DFT results

Experimentally, O6Sr2TaY (P21/c) has a band gap of 4.7 eV (powder, diffuse reflectance). HSE06 gives O6Sr2TaY (Fm-3m) a calculated Eg^dir of 5.05 eV.
HSE06 predicts that Ag2MgSiTeSe3 (Cm) has a calculated Eg^dir of 1.58 eV.
HSE06 predicts that Ag3Pb2Cl7 (Cm) has a calculated Eg^dir of 3.68 eV.
HSE06 predicts that ordered Cd0.2Zn0.8Se0.8S0.2 (Imm2) has a calculated Eg^dir of 2.30 eV.